At the vdW-DF-C09 level, zinc-blende indium phosphide [F$\bar{4}$3m] ((001) in-plane biaxial strain of +1.5%) shows a reciprocal of the direction-averaged inverse hole effective mass of 0.073 mₑ, a strain energy of 3.033 meV atom⁻¹ and an average in-plane stress (σ$_{xx}$ + σ$_{yy}$)/2 (tensile > 0) of 1.229 GPa. Measurements on unstrained InP (F-43m) find a hole mass of 0.64 m_e.
At the PBEsol+D3(BJ) level, KO$_{3}$Br [R3m] shows a reciprocal of the direction-averaged inverse hole effective mass of 1.057 mₑ.
According to SCAN, InGa$_{2}$AlAs$_{4}$ [P$\bar{4}$m2] has a reciprocal of the direction-averaged inverse hole effective mass of 0.119 mₑ.
According to DFT (PBEsol), LaPS$_{4}$ [I$\bar{4}$] has a reciprocal of the direction-averaged inverse hole effective mass of 0.836 mₑ.
At the GLLB-SC level, BeSO$_{4}$ (beryllium sulfate) [I$\bar{4}$] (ε$_{biax}$ = +2.4% in the (001) plane, all other strains zero) (remark: doubtful) shows a reciprocal of the direction-averaged inverse hole effective mass of 6.386 mₑ.
According to r2SCAN meta-GGA, zinc-blende BP [F-43m] has a reciprocal of the direction-averaged inverse hole effective mass of 0.267 mₑ.
According to r2SCAN meta-GGA, calcite (calcium carbonate) (-1.5% strain applied along the [0001] axis) has a reciprocal of the direction-averaged inverse hole effective mass of 2.641 mₑ.
At the WC level, cubic strontium fluoride [Fm$\bar{3}$m] shows a reciprocal of the direction-averaged inverse hole effective mass of 2.132 mₑ.
At the PBE+D3 level, antifluorite potassium telluride ((001) in-plane biaxial strain of -2%) (remark: doubtful) shows a reciprocal of the direction-averaged inverse hole effective mass of 4.965 mₑ.
At the DFT-LDA level, vacancy-ordered double perovskite cesium hexachlorostannate [Fm$\bar{3}$m] (remark: doubtful) shows a reciprocal of the direction-averaged inverse hole effective mass of 1.756 mₑ.
According to PW91, cubic rubidium sulfide (+1.5% strain applied along the [001] axis) (remark: doubtful) has a reciprocal of the direction-averaged inverse hole effective mass of 2.734 mₑ.
At the DFT (PBEsol) level, CaF2 [Fm-3m] (+1% biaxial strain in the (111) plane) shows a reciprocal of the direction-averaged inverse hole effective mass of 1.920 mₑ, a strain energy of 0.770 meV atom⁻¹ and an average in-plane stress (σ$_{xx}$ + σ$_{yy}$)/2 (tensile > 0) of 1.291 GPa.
At the DFT (PBEsol) level, α-germanium telluride [R3m] shows a reciprocal of the direction-averaged inverse hole effective mass of 0.122 mₑ, a G$_{H}$ of 33.52 GPa, a VRH-averaged elastic modulus E of 80.29 GPa, a second-order elastic constant C$_{11}$ of 106.8 GPa and a second-order elastic constant C$_{12}$ of 18.85 GPa. Experiment gives it a hole mass of 0.3 m_e (2e+20 carriers per cm³, density-of-states), a shear modulus of 20 GPa (resonant ultrasound spectroscopy at room temperature) and a Young's modulus of 50.9 GPa (resonant ultrasound spectroscopy at room temperature).
According to GFN1-xTB (tight binding), Cu$_{4}$I$_{3}$Br [P$\bar{4}$3m] has a reciprocal of the direction-averaged inverse hole effective mass of 1.045 mₑ, a G$_{H}$ of 16.61 GPa, a VRH-averaged elastic modulus E of 45.12 GPa, a largest normal-mode wavenumber at the simulation cell's Brillouin-zone center of 186.0 cm⁻¹, a ΔE$_{mix}$ vs. F$\bar{4}$3m CuBr and F$\bar{4}$3m CuI of 4.467 meV atom⁻¹ and an isotropic Poisson ratio (VRH) of 0.358.
According to PBE+SOC, zinc-blende CdTe [F-43m] (+1% biaxial strain in the (001) plane, other dimensions held) has a reciprocal of the direction-averaged inverse hole effective mass of 0.092 mₑ. In experiments on unstrained CdTe (zincblende, F-43m), the hole mass is 0.63 m_e (300 K).
According to r2SCAN meta-GGA, InGa$_{2}$PAs$_{2}$ [I$\bar{4}$m2] has a reciprocal of the direction-averaged inverse hole effective mass of 0.129 mₑ.